compound  space group  system  theory  remark  volume [Å^3/atom]  measured
LiAlSiO4  I-4  -  SCAN+rVV10  -  11.3  LiAlSiO4 (Pna21): volume 11.54 Å³/atom (diffraction)
germanium telluride  P3m1  -  rVV10  -  32.2  GeTe (Fm-3m): volume 27.16 Å³/atom (diffraction)
Au3Cu5  Cmmm  -2.4% biaxial strain in the (001) plane  PBEsol  -  13.4  -
La2Br4ICl  Amm2  at 4 GPa  PET-OMAD-S (machine-learned potential)  doubtful: it relaxed to a cell whose proportions differ from the given one's by over 8%  27.6  -
K2Mg3GeP4  C222  -  PBEsol  -  24.1  -
Mg-Ca-Pt compound MgCa$_{2}$Pt$_{2}$  Immm  -  PET-OMat-S (machine-learned potential)  -  22.4  -
titanium nitride  P$\bar{6}$2m  -  SevenNet-0 (machine-learned potential)  -  10.5  TiN (Fm-3m): volume 9.49 Å³/atom (diffraction)
RuIr2  P-3m1  -  vdW-DF3-opt1  -  14.0  -
Y2AuAg  Amm2  -  HSE06  -  24.4  -
sodium strontium scandium fluoride NaSrScF$_{6}$  P312  -  r²SCAN  -  15.5  -
SnCa$_{2}$GeTe$_{4}$  P2/m  -  LDA  -  29.6  -
Ni-Au-Ag compound NiAuAg$_{2}$  R3m  -  HISS  -  16.3  -
SrGe$_{2}$Br$_{3}$Cl$_{3}$  Cm  -  rVV10  -  29.6  -
Nb$_{2}$Ti$_{2}$CN$_{3}$  Imm2  -  PBEsol  -  10.1  -
yttrium scandium indium nitride YSc$_{2}$InN$_{4}$  Pmmm  +0.75% (010) biaxial strain  PET-OMat-S (machine-learned potential)  -  12.9  -
cobalt monogermanide  Pnma  -  HSE06  -  12.6  -
Ba-Cu-In-Sn compound BaCuInSn  R3m  -  AM05  -  28.0  -
calcium bismuth tin oxide CaBi$_{2}$SnO$_{6}$  R3  -  LDA  -  14.1  -
BaWS4  I41/a  -  r²SCAN  -  28.9  -
titanium tin platinum selenide TiSnPtSe$_{6}$  P3m1  -  r2SCAN+rVV10  -  23.5  -
Pt-Rh-Li-Au compound Pt$_{4}$Rh$_{6}$LiAu  I4/mmm  -  PBEsol  -  14.2  -
scandium titanium platinum nitride ScTi$_{2}$PtN  I4/mcm  -  SevenNet-0 (machine-learned potential)  -  14.9  -
Ba-Mg-Cu-Ag compound Ba$_{4}$Mg$_{4}$CuAg$_{3}$  I4mm  -  r²SCAN  -  31.5  -
Pt-Ir-Cu compound PtIr$_{2}$Cu$_{3}$  P$\bar{6}$m2  -  PBEsol  -  13.2  -